Computed values

Hg4TeSe3 in P-43m was studied in PBE, where its energy of formation equals -0.18 eV/atom. Within SevenNet-0 (machine-learned potential), HfNbN2 in P-6m2 is found to have an energy of formation of -1.25 eV/atom. WSiC2 in P3m1 was studied in MACE-MPA-0 (machine-learned potential), where its energy of formation equals 0.19 eV/atom. In2NP in P3m1 was studied in revTPSS (remark: doubtful: it includes the strain energy of another functional's geometry), where its energy of formation equals 0.15 eV/atom. Within r²SCAN, Hf3CN2 in P-3m1 is found to have an energy of formation of -1.69 eV/atom. YInScN3 in P3m1 was studied in SevenNet-0 (machine-learned potential), where its energy of formation equals -1.12 eV/atom. Within PBEsol, Ru4ScZr3 in Im-3m is found to have an energy of formation of -0.65 eV/atom. GaBPSb in P3m1 was studied in LAK, where its energy of formation equals -0.11 eV/atom. Sr2N in R-3m was studied in WC (remark: doubtful: it includes the strain energy of another functional's geometry), where its energy of formation equals -0.86 eV/atom. ordered Ta0.75Nb0.25C in P4/mmm was studied in r²SCAN, where its energy of formation equals -0.73 eV/atom. Within PBE+D3(BJ), rock-salt BaO is found to have an energy of formation of -2.61 eV/atom. Measurements on it find a formation enthalpy of -558 kJ/mol (298 K). Ni2LaP2 in I4/mmm was studied in r²SCAN (remark: doubtful: it includes the strain energy of another functional's geometry), where its energy of formation equals -1.06 eV/atom. Within r²SCAN, SnNaSi in P4/nmm is found to have an energy of formation of 0.11 eV/atom. Nb2BAs in P63/mmc was studied in PBEsol, where its energy of formation equals -0.76 eV/atom. Within PBE, MoWC in R3m is found to have an energy of formation of -0.07 eV/atom. V2AlC MAX phase in P63/mmc was studied in PBE, where its energy of formation equals -0.57 eV/atom. As measured, it has a formation enthalpy of -188.3 kJ/mol (298 K, from measured equilibrium temperature). Al2GaPSb2 in Cm was studied in PBEsol, where its energy of formation equals -0.22 eV/atom. Mo2TiTa in P2/m was studied in PBEsol, where its energy of formation equals -0.08 eV/atom. Within LDA, Ga3PN2 in I-4m2 (remark: doubtful: it includes the strain energy of another functional's geometry) is found to have an energy of formation of -0.41 eV/atom. LiIrIn2 in Fm-3m was studied in PBEsol, where its energy of formation equals -0.34 eV/atom. NiRuTiSi2 in I-4m2 was studied in AM05 (remark: doubtful: it includes the strain energy of another functional's geometry), where its energy of formation equals -0.64 eV/atom. Within PET-OMAD-S (machine-learned potential), CaRh2Si2 in I4/mmm is found to have an energy of formation of -1.02 eV/atom. Within LDA, delafossite GaCuO2 in R-3m (remark: doubtful: it includes the strain energy of another functional's geometry) is found to have an energy of formation of -1.53 eV/atom. MoNbZrC2 in R3m was studied in LDA, where its energy of formation equals -0.58 eV/atom. Within PBEsol, CaLi2SiO4 in I-42m is found to have an energy of formation of -2.78 eV/atom. Within PBE, Ti2MoRu in P4/mmm is found to have an energy of formation of -0.42 eV/atom. Within PBEsol, AlGaIn2Sb4 in P-42m is found to have an energy of formation of -0.08 eV/atom. Within SevenNet-0 (machine-learned potential), Ir2GeSi in Fm-3m is found to have an energy of formation of -0.19 eV/atom. Within PBEsol, ordered Zr0.25Ti0.75N in Pm-3m is found to have an energy of formation of -1.89 eV/atom. Within r2SCAN+D3(BJ), zinc-blende ZnSe in F-43m is found to have an energy of formation of -0.84 eV/atom. In experiments on ZnSe (F-43m), the formation enthalpy is -39.9 kcal/mol. AlMoC2 in P-6m2 was studied in r²SCAN, where its energy of formation equals 0.08 eV/atom. Within r²SCAN, TaVGe in P3m1 is found to have an energy of formation of 0.11 eV/atom.